DFT results

MS2 predicts that a (110) slab of tetragonal germanium disulfide (I4̄2d) (9.8 Å film) has a conduction band minimum below the vacuum level of 4.52 eV.
PBE predicts that a neutral O-site vacancy (site 4 of 4) in Li₂Co₃NbO₈ (P6₃mc) (28-atom cell, from the pure elements) has an E_f of 3.99 eV.
LDA gives a neutral Te self-interstitial in Mo₂Se₃Te (P3m1) (24-atom cell, from the pure elements) (remark: doubtful: it includes the strain energy of another functional's geometry) an E_f of 3.59 eV.
LDA predicts that fcc nickel has a DOS within ~0.2 eV of EF of 1.793 states/eV per atom, an average band velocity magnitude at EF of 2.715 10⁵ m/s, a spin polarization near EF of -79.85 % and a highest spin magnetic moment among all atomic sites of 0.602 μ_B. Experimentally, it has an ordered moment of 0.62 μB (for Ni, neutron scattering).
PBEsol gives a (110) slab of Ru₂IrNi₂Al₅ (P4mm) (6.3 Å film) a DOS within ~0.2 eV of EF of 0.618 states/eV per atom.
PET-OMat-S (machine-learned potential) predicts that ZnCdS₂ (P4̄m2) has a bulk modulus K of 60 GPa.
PBE gives a neutral Ba-site vacancy in Ba₂NaAgCu₂O₄ (P1̄) (30-atom cell) a mean outward NN displacement Δr around the defect of 0.298 angstrom and a largest host-atom relaxation distance of 1.202 angstrom.
PBE gives a Zn substitutional on Al (4-fold site) in θ-aluminum oxide (1 in 16) a length of lattice vector a of 12.02 angstrom, a b lattice parameter of 2.950 angstrom, a length of lattice vector c of 5.686 angstrom, an avg. dopant–NN distance (4 neighbors) of 1.924 angstrom and a ΔV_atom/V_atom of 1.286 %.
r2SCAN predicts that CsRb₂TaO₈ (I4̄2m) has a volume per atom of 17.7 Å³/atom.
PBE predicts that the (101) surface of Ta2Co (I4/mcm) (3.9 Å film) has an E_vac − EF of 4.12 eV.
HSE06@PBE gives a (112̄0) slab of InAlSb₂ (P3m1) (6.7 Å film) a computed Eg (direct) of 1.474 eV.
PBE predicts that fcc rhodium metal has a DOS within ~0.2 eV of EF of 1.363 states/eV per atom and an average band velocity magnitude at EF of 5.887 10⁵ m/s.
r2SCAN gives a (110) slab of NbRuSb half-Heusler (8.7 Å film) a computed Eg (direct) of 0.346 eV.
PBE gives Ge₂SiC (P3m1) a ΔHf of 0.54 eV per atom.
HSE06 gives the (11-20) surface of Al2PAs (P3m1) (7.9 Å film) an E_vac − E_VBM of 6.12 eV.
MACE-MPA-0 (machine-learned potential) predicts that Ag₂In₃ (P3̄m1) has a Hill shear modulus of 5.54 GPa, a Young's modulus (Voigt–Reuss–Hill average) of 15.98 GPa, a single-crystal elastic constant C11 of 55.82 GPa, a single-crystal elastic constant C12 of 45.73 GPa, a single-crystal elastic constant C13 of 38.54 GPa and a single-crystal elastic constant C33 of 54.60 GPa.